Computed values

1. tetragonal aluminum monophosphide in P4<sub>2</sub>/mnm, no. 136, +1.5% biaxial strain in the (100) plane: LDA calculated electronic band gap 1.42 eV [experimental value: unstrained AlP (F-43m): band gap = 2.5 eV (4 K, excitonic edge of the indirect gap)]